## TiCu (No. 187), under biaxial strain of -1.6% in the (0001) plane
r²SCAN results
calculated bandgap energy: 0.00 eV

## ordered InGa<sub>0.5</sub>Al<sub>0.5</sub>O<sub>3</sub> (No. 146), under biaxial strain of -1.5% in the (0001) plane
HSE06@PBE results
calculated bandgap energy: 3.93 eV

## Pt (Im-3m)
LDA (VWN) results
calculated bandgap energy: 0.00 eV
experimental value: Pt (Fm-3m): band gap 0 eV (a metal, no gap)

## Fe2CoPd2Ni3 (C2/m), +1.6% biaxial strain in the (010) plane
PBE results
calculated bandgap energy: 0.00 eV

## CsTlCl2 (P-3m1)
PBE results
calculated bandgap energy: 3.54 eV

## TiYSc<sub>2</sub>O<sub>6</sub> (No. 123)
PBEsol results
calculated bandgap energy: 0.00 eV

## Cd3S2Te (P3m1), -3% biaxial strain in the (0001) plane
HSE06 results
calculated bandgap energy: 0.35 eV

## NaBaZrBiO6 (F-43m), +1% biaxial strain in the (001) plane
GLLB-SC results
calculated bandgap energy: 3.13 eV